Q: What does CHGNet 0.3.0 (machine-learned potential) give for InGa2As3 (space group I-4m2) (+1.6% biaxial strain in the (001) plane, other dimensions held) (remark: without LO-TO splitting)?
A: The highest optical phonon frequency at Γ is 169 cm^-1.

Q: What does MACE-MPA-0 (machine-learned potential) give for C1 Na4 Se1 Tl2 (space group R-3m) (remark: without LO-TO splitting)?
A: The highest optical phonon frequency at Γ is 193 cm^-1.

Q: What does PET-MAD-S 1.6+D3(BJ) (machine-learned potential) give for t-tellurium (under biaxial strain of -1.5% in the (11-20) plane) (remark: without LO-TO splitting)?
A: The highest optical phonon frequency at Γ is 137 cm^-1.
Experiment gives unstrained Te (crystalline tellurium, P3121) a highest zone-centre phonon of 142 cm⁻¹ (Raman scattering).

Task: estimate the rigid-ion Morse (force field) result for Ca1 O6 Sr1 Zr2 (space group I-42m) (remark: without LO-TO splitting).
Answer: highest optical phonon frequency at Γ 950 cm^-1

Task: estimate the PET-OMat-S (machine-learned potential) result for Nb3 W1 (space group P2/m) (remark: without LO-TO splitting).
Answer: highest optical phonon frequency at Γ 223 cm^-1

Task: estimate the DFT-PBEsol result for Pb2LuNbO6 (space group Fm-3m) (remark: without LO-TO splitting).
Answer: highest optical phonon frequency at Γ 836 cm^-1

Task: estimate the PET-MAD-S 1.6 (machine-learned potential) result for In1 Sb1 Se1 Te2 (space group Imm2) (remark: without LO-TO splitting).
Answer: highest optical phonon frequency at Γ 150 cm^-1

Task: estimate the PET-OMAD-S (machine-learned potential) result for Ga1 In1 Sb2 (space group P3m1) (under uniaxial strain of -1% in the [11-20] direction) (remark: without LO-TO splitting).
Answer: highest optical phonon frequency at Γ 200 cm^-1

Q: What does DFT-PBE give for Cl3 Cs2 Rb1 (space group I4/mmm) (remark: without LO-TO splitting)?
A: The highest optical phonon frequency at Γ is 125 cm^-1.

Q: What does DFT-PBEsol give for willemite-II trisilicon tetranitride (space group I-43d) (remark: without LO-TO splitting)?
A: The highest optical phonon frequency at Γ is 921 cm^-1.
Experimentally, Si3N4 (P63/m) has a highest zone-centre phonon of 1047 cm⁻¹ (Raman).

Task: estimate the WC result for Bi2 Ca1 Mg2 (space group P-3m1) (remark: without LO-TO splitting).
Answer: highest optical phonon frequency at Γ 234 cm^-1

Task: estimate the SevenNet-0 (machine-learned potential) result for K1 Li1 Nb2 O6 (space group R32) (remark: without LO-TO splitting).
Answer: highest optical phonon frequency at Γ 861 cm^-1